Computed values

PBE run on scheelite-type BaWO4 (I41/a) finished: ΔE_f = -2.7 eV atom⁻¹ [observed: formation enthalpy -1703 kJ/mol (298 K)]
r2SCAN run on NbSe2Br2 (C2/m) finished: volume per atom = 27 Å³/atom [observed: volume 25.58 Å³/atom (293 K, diffraction)]